Calculated properties

| Compound | Space group | System | Functional | Remark | Result | expt. |
|---|---|---|---|---|---|---|
| HfSTe | - | sheet | PET-MAD-S 1.6+D3(BJ) (machine-learned potential) | without LO-TO splitting | highest Γ-point phonon frequency 305 cm⁻¹ | - |
| Lu2O3 | R-3c | - | SevenNet-l3i5 (machine-learned potential) | - | V/N 14 Å3/atom | Lu2O3 (I213): volume 14.02 Å³/atom (diffraction) |